Simulation summary

Ti$_2$TaNbRu$_4$ [P4/mmm] / PET-MAD-S 1.6 (machine-learned potential) / V/N: 15.3 Å^3/atom
YScAl2N4 [R-3m] / WC / theoretical energy band gap: 0.49 eV
NiSi2 [Fm-3m] / LAK (remark: without LO-TO splitting) / highest-frequency Γ mode without LO–TO splitting: 340 cm-1
hexagonal CsMgCl$_3$, -0.5% equibiaxial strain in (0001) / PBE / theoretical smallest direct gap: 5.138 eV [experiment: unstrained CsMgCl3 (P63/mmc): band gap 8.5 eV]
Cd3MgS2Se2 [P3m1] / RPBE (remark: without LO-TO splitting) / highest-frequency Γ mode without LO–TO splitting: 298 cm-1
HfSnO$_4$ [Cmmm], sheared by +1.5% between the [010] and [001] axes / HSE06@PBE / theoretical smallest direct gap: 4.178 eV
AgMgAuSn [F-43m], pressurized to 3 GPa / PBE / density of electronic states g(E) within roughly 0.2 eV on either side of the Fermi level: 0.297 states/eV per atom / mean Fermi velocity ⟨v$_F$⟩: 8.785 10⁵ m/s
Ba$_3$SeTe$_2$ [P-6m2] / PBE / theoretical energy band gap: 1.83 eV
Zn$_2$SSe [P-4m2], +2.4% equibiaxial strain in (110) / PBE / energy difference ΔE with respect to the unstrained lattice: 5.538 meV per atom / average of the two in-plane principal stresses (tension taken as positive): 1.808 GPa
Li$_7$Sn$_2$ [Cmmm], uniaxial strain ∥ [010]: +1% / r2SCAN+rVV10 / density of electronic states g(E) within roughly 0.4 eV on either side of the Fermi level: 0.145 states/eV per atom / energy difference ΔE with respect to the unstrained lattice: 0.295 meV per atom / uniaxial stress (tension positive): 0.591 GPa
Sb$_4$S$_3$Se$_3$, two-dimensional crystal, under an in-plane biaxial strain of -1% / HSE06 / theoretical energy band gap: 1.65 eV
Pb2ZrHfO6 [R3m] / PBEsol / theoretical smallest direct gap: 2.967 eV
kyawthuite (BiSbO$_4$) [C2/c], sheared by +1.2% between the [010] and [001] axes / PBEsol / energy difference ΔE with respect to the unstrained lattice: 0.548 meV per atom / shear component of the stress tensor: 1.117 GPa
PbCdSe2 [P3m1] / rSCAN / ΔH$_f$: -0.57 eV atom⁻¹
In$_2$O$_3$ [P-4m2] / SevenNet-l3i5 (machine-learned potential) / V/N: 14.7 Å^3/atom [experiment: In2O3 (R-3c): volume 12.61 Å³/atom (diffraction)]
WMoCo$_6$ [P-6m2], uniaxial strain ∥ [0001]: -2% / PBE / theoretical energy band gap: 0.00 eV
SrHfMn2Ga10 [Pmmm] / MACE-MPA-0 (machine-learned potential) / B$_0$: 63 GPa
NbMoSe$_2$S$_2$ [P3m1] / GFN1-xTB (tight binding) / density of states at the Fermi level: 0.967 states/eV per atom
ice VIII (H$_2$O) / PBE+D3(BJ) / theoretical smallest direct gap: 5.636 eV [experiment: H2O (ice, P63/mmc): optical gap 7.4 eV (ultraviolet absorption edge)]
hexagonal close-packed Na / PET-MAD-S 1.6 (machine-learned potential) / c$_{11}$: 7.50 GPa / c$_{12}$: 10.05 GPa / c$_{13}$: 3.38 GPa / c$_{33}$: 14.43 GPa / c$_{44}$: 1.46 GPa
Sc3GaN4 [Cmmm] / PET-OMat-S (machine-learned potential) / isotropic shear modulus μ (Hill approximation): 119.2 GPa / aggregate Young's modulus Y (VRH): 296.1 GPa / polycrystalline Poisson's ratio ν (Hill average): 0.242 / polycrystalline longitudinal elastic wave velocity v$_l$: 8.500 km/s / polycrystalline transverse sound velocity: 4.961 km/s / θ$_D$ from elastic constants: 732.9 K
Nb$_2$CAs MAX phase [P6$_3$/mmc] / LDA / density of electronic states g(E) within roughly 0.2 eV on either side of the Fermi level: 0.356 states/eV per atom
YSc$_2$Al$_3$N$_6$ [C2/m], +2% equibiaxial strain in (001) / PET-OMAD-S (machine-learned potential) / V/N: 10.8 Å^3/atom
In$_2$Ga$_3$AlP$_6$ [Cm], pressurized to 9 GPa / PET-OMAD-S (machine-learned potential) / V/N: 18.1 Å^3/atom